Simulation summary

In the lab, bulk SiC (4H polytype, P63mc) shows a band gap of 3.26 eV. DFT-PBEsol gives the (101̄0) surface of 4H-SiC (10.7 Å film, hydrogen-capped) a calculated band gap Eg of 2.45 eV. DFT-PBE gives the (101̄0) surface of platinum palladium silicide PtPdSi in P6̄2m (22.4 Å film) a calculated band gap Eg of 0.00 eV. DFT-PBE predicts that the (0 0 1) surface of ordered Hf₀.₂₅Zr₀.₇₅O₂ in Immm (6.9 Å film) has a calculated band gap Eg of 3.75 eV. PW91 gives the barium zirconium manganese oxide Ba₂ZrMnO₆ in P4/mmm (remark: not the ground state) a calculated band gap Eg of 0.00 eV. non-SCC DFTB+LJ (tight binding) gives a sheet of 3R-MoS2 in R3m (2 layers) a calculated band gap Eg of 1.95 eV. optB88-vdW predicts that a sheet of WMoTe4 in Pm (2 layers) has a calculated band gap Eg of 0.00 eV. HSE06+D4 predicts that the (0 1 0) surface of ordered AlP₀.₅As₀.₅ in Cm (6.0 Å film) has a calculated band gap Eg of 1.01 eV. DFT-HSE06 predicts that ordered Ga₀.₅In₁.₅O₃ in R3 has a calculated band gap Eg of 2.97 eV. Experiment gives GaS (3-layer polytype, R-3m) a band gap of 2.55 eV (film, room-temperature photoluminescence). PBE+D3 predicts that the gallium sulfide GaS in R3̄m has a calculated band gap Eg of 1.61 eV. In experiments on GaSe (P63/mmc), the band gap is 2.3 eV (film, 3 layers, 77 K, scanning tunnelling spectroscopy). PBE+D3(BJ)+SOC gives a sheet of beta-GaSe (2 layers) a calculated band gap Eg of 1.53 eV. DFT-PBEsol predicts that the (0 0 1) surface of hafnium palladium silicide HfPdSi in Pnma (15.0 Å film) has a calculated band gap Eg of 0.00 eV. DFT-r2SCAN predicts that the (1 0 0) surface of titanium niobium oxide TiNbO₄ in Cmmm (10.0 Å film) has a calculated band gap Eg of 0.00 eV. Measurements on PbSeO3 (P21/m) find a band gap of 3.17 eV. DFT (LDA) gives molybdomenite (PbSeO₃) a calculated band gap Eg of 2.77 eV. DFT-r2SCAN predicts that the (0 1 0) surface of ordered Ga₀.₅Al₀.₅N in Pmc2₁ (16.5 Å film) has a calculated band gap Eg of 2.59 eV. Experimentally, bulk Cu0.75Ni0.25 (alloy, Fm-3m) has a band gap of 0 eV (metallic, no gap). DFT-PBE gives the (110) surface of NiCu3 in Pmmm (8.2 Å film) a calculated band gap Eg of 0.00 eV. DFT-PBEsol predicts that In₂AsBr₃ in P4/mmm has a calculated band gap Eg of 0.00 eV. As measured, BaS (Fm-3m) has a band gap of 3.78 eV (rock salt, indirect). PBE+D3 gives rocksalt BaS in Fm3̄m (remark: doubtful) a calculated band gap Eg of 2.20 eV. Experiment gives In (I4/mmm) a band gap of 0 eV (a metal, no gap). AM05 predicts that bcc In has a calculated band gap Eg of 0.00 eV. DFT-PBE gives the Pt-Ir-Au compound PtIr₂Au₃ in P4mm a calculated band gap Eg of 0.00 eV. In the lab, bulk BP (F-43m) shows a band gap of 2.0 eV (298 K). DFT-HSE06 gives the (1 1 0) surface of c-BP (19.2 Å film) a calculated band gap Eg of 1.12 eV. Experiment gives In0.5Al0.5N (alloy, wurtzite, P63mc) an optical gap of 2.56 eV (film, sputtered on sapphire, degenerate n-type 10^20-10^21 cm-3, Burstein-Moss shifted). DFT-PBE gives the (112̄0) surface of ordered In₀.₅Al₀.₅N in P3m1 (10.0 Å film) a calculated band gap Eg of 0.96 eV. HSE06@PBE predicts that BeBr2 in Ibam has a calculated band gap Eg of 6.53 eV. DFT-r2SCAN gives AlB₃Sb₄ in P4̄3m a calculated band gap Eg of 0.00 eV. PBE+D3 predicts that the (100) surface of In2GaNSb2 in I-4m2 (6.1 Å film) has a calculated band gap Eg of 0.00 eV.